Simulation summary

HfSTe (Aem2); HSE06; calculated smallest direct gap 1.065 eV
Sr3MoO6 (P21/c), at 2 GPa; HSE06; calculated smallest direct gap 3.916 eV
FeC6Ge2N6 (P-3); vdW-DF-C09 (remark: doubtful: the cell's symmetry or starting geometry may have kept it from a lower structure); calculated smallest direct gap 3.795 eV
ilmenite-type ZnSnO3 (R-3); HSE06; calculated smallest direct gap 3.371 eV; median energy of the optical transitions 10.53 eV [expt.: band gap 3.7 eV (powder, optical absorption)]
Al5GaP4As2 (Cm), +2% equibiaxial strain in (001), other strain components zero; HSE06@PBE; calculated smallest direct gap 2.170 eV
Rb2I3Br (C2/m); DD-RSH-CAM; calculated smallest direct gap 4.396 eV
PbCsSb (P63mc); TPSS; calculated smallest direct gap 0.696 eV
W2SnO8 (P-3m1); LDA; calculated smallest direct gap 4.087 eV